Calculated properties

Crystal  Space group  Case  Theory  Remark  Highest phonon wavenumber at q = 0 (without LO–TO splitting) [cm-1]  observed
zirconium nitride  P6₃/mmc  +1% axial strain along [0001] at fixed cross-section  SevenNet-l3i5 (machine-learned potential)  without LO-TO splitting  720  -
Ga₃PSb₂  Imm2  -2.4% (010) biaxial strain  r²SCAN  without LO-TO splitting  359  -
copper aluminum oxide  P4/mmm  -  PBE+D3(BJ)  without LO-TO splitting  828  CuAlO2 (delafossite 3R, R-3m): highest zone-centre phonon = 773 cm⁻¹ (powder, 300 K, Raman spectroscopy)
Zn₂GaSc₃O₈ (zinc gallium scandium oxide)  R3̄m  -  MACE-MPA-0 (machine-learned potential)  without LO-TO splitting  615  -
N₂OZr₂  P2₁/m  -  GGA-PBE  without LO-TO splitting  660  -
intermetallic HfLu  P6̄m2  -  MACE-MPA-0 (machine-learned potential)  without LO-TO splitting  67  -
silica  I4₁/amd  -2.4% axial strain along [100] at fixed cross-section  SevenNet-0+D3(BJ) (machine-learned potential)  without LO-TO splitting  988  unstrained SiO2 (P42/mnm): highest zone-centre phonon = 966.2 cm⁻¹ (Raman)
InGa3Te2Se2  P3m1  -  SevenNet-0+D3(BJ) (machine-learned potential)  without LO-TO splitting  259  -
Pd₅AlI₂ (palladium aluminum iodide)  -  ultrathin sheet, uniaxial strain of -1.5% in the sheet plane, transverse to the shortest primitive vector  GGA-PBEsol  without LO-TO splitting  263  -
HgZnSe₂ (mercury zinc selenide)  P3m1  -  MACE-MPA-0+D3(BJ) (machine-learned potential)  without LO-TO splitting  225  -
Cs3Bi2Br9  P-3m1  -  GGA-PBEsol  without LO-TO splitting  188  highest zone-centre phonon = 192 cm⁻¹ (trigonal (I), powder, 300 K, Raman)
Al₃As₂Sb  P3m1  shear strain of +4.5% between the [112̄0] and [11̄00] directions  PET-OMat-S (machine-learned potential)  without LO-TO splitting  354  -